Within r2SCAN, the Sc-Hf-Zr compound ScHfZr₃ (Cm) (+1.6% (001) biaxial strain) is found to have a frequency of the lowest Γ-point optical mode (negative values denote imaginary frequencies) of 84.00 1/cm. PbCdSTe (Cm) was studied in PET-MAD-S 1.6 (machine-learned potential), where its cell volume per atom equals 27 Å3/atom. the Nb-Cu-Sn compound Nb₄CuSn (I422) was studied in SCAN+rVV10, where its heat of formation equals 0.0 eV per atom. Within AM05, CdMgSSe (P-4m2) is found to have a cell volume per atom of 26 Å3/atom. Pb₄SeTe₃ (Cmmm) was studied in mBEEF, where its heat of formation equals -0.4 eV per atom. Within HSE06, Rb₂HOBr (P2₁/m) (ε = +1% along [001], all other strain components zero) is found to have a calculated E_gap of 5.0 eV. WC-type ZrSe was studied in HSE06, where its calculated E_gap equals 0.0 eV. Within DD-RSH-CAM, the aluminum sulfide Al₂S₃ (C2/m) (-1% (001) biaxial strain) is found to have a calculated smallest valence-to-conduction band gap at the same k-point of 4.183 eV. In the lab, unstrained Al2S3 (P61) shows a band gap of 4.1 eV. Within r2SCAN, SrCaN₂H (P-1) is found to have a mean bond length at the Ca site for 7-fold coordination of 2.476 angstrom. WTiSe₃Te (P3m1) (-3% (0001) biaxial strain) was studied in r2SCAN+D3(BJ), where its cell volume per atom equals 21 Å3/atom. 21R-SiC (R3m) (+1.2% uniaxial strain along [1-100]) was studied in Tersoff (force field), where its cell volume per atom equals 10 Å3/atom. When unstrained SiC (P3m1) is measured, the volume is 10.33 Å³/atom (diffraction). Sr2Sn2AsP (Pm) was studied in MACE-MPA-0 (machine-learned potential), where its cell volume per atom equals 29 Å3/atom.